Simulation summary

LDA predicts that a copper dopant on an aluminum site in Ni5Al2Ge [C2/m] (1 out of 8) (remark: doubtful: the average over energy may be far from the value at the Fermi level itself, and can even change the other way) has a density of electronic states g(E) within roughly 0.4 eV on either side of the Fermi level of 0.619 states/eV per atom.
PBEsol predicts that the InBi(101) surface [P4/nmm] (10.4 Å thick film) has a calculated electronic band gap of 0.00 eV.
rev-vdW-DF2 gives ordered Ge2.5Si1.5C [Imm2] a calculated electronic band gap of 0.00 eV.
HSEsol predicts that a (100) film of SrPd2InSn (film thickness ~9 Å, plane indexed on the ordered lattice, Pb replacing the outermost Sn atoms) has a calculated electronic band gap of 0.00 eV.
PBEsol gives the (001) surface of CsAgS3 [C2/c] (10.3 Å film) a specific surface energy of 0.14 J/m2.
GW (G0W0 from r²SCAN) predicts that a sulfur dopant on an oxygen site (5-fold site) in Sr2CrNbO6 [C2/m] (1 out of 18) (remark: not the ground state) has a calculated widest band gap in the vicinity of the Fermi level of 2.519 eV and a calculated electronic gap between occupied and empty levels of 2.519 eV. As measured, undoped Sr2CrNbO6 (Fm-3m) has a band gap of 2.36 eV (diffuse reflectance).
r²SCAN+rVV10 gives a neutral vacancy on the oxygen sublattice in K2LaO6I [Fm-3m] (relative to the pure elements, supercell of 40 atoms) (remark: doubtful: it includes the strain energy of another functional's geometry) a formation energy E_f of 2.85 eV.
vdW-DF2 predicts that a titanium dopant on a tantalum site in CuTa2O6 [Imm2] (1 out of 8) has a total spin moment per cell of 3 μ_B and a maximum local spin moment of 0.578 μ_B.
rVV10 predicts that a sheet of TaSn3SSe7 [Pm] (1 layer) has a heat of formation of -0.34 eV/atom.
PBEsol predicts that a phosphorus dopant on an arsenic site (next to 6 Cr and 3 Pd) in CrPdAs [P-62m] (doped with 11.1% phosphorus) has a density of electronic states g(E) within roughly 0.4 eV on either side of the Fermi level of 0.634 states/eV per atom, a spin polarisation near the Fermi level of 24.52 %, a total spin moment per cell of 25.63 μ_B and a maximum local spin moment of 2.679 μ_B.
PBEsol gives neutral lanthanum on the yttrium site in La5Y3Sb8 [R-3m] (32-atom simulation cell) a calculated electronic gap between occupied and empty levels of 0.000 eV.
r2SCAN predicts that ordered GaAs0.4Sb0.6 [Cm] has an average bond length from As to its 4 closest atoms of 2.496 Å.
PET-OMAD-S (machine-learned potential) gives CaRuRhC2 [I-4m2] a bulk modulus B_0 of 126 GPa.
r2SCAN gives Ni3PdB2 [Pm] (remark: doubtful: the cell and its end members may not have kept one structure) an energy of mixing ΔE_mix (reference states: Pd2B and Ni2B, both in space group Pnnm) of 67.07 meV per atom.
LDA gives a cadmium dopant on a sulfur site (site 3 of 3) in HfS3 [P21/m] (1 out of 24) a maximum local spin moment of 0.000 μ_B.
HSEsol predicts that a neutral vacancy on the sulfur sublattice (site 4 of 7) in Ta3MoS7Se [R3m] (36-atom simulation cell) has a density of electronic states g(E) within roughly 0.4 eV on either side of the Fermi level of 0.358 states/eV per atom.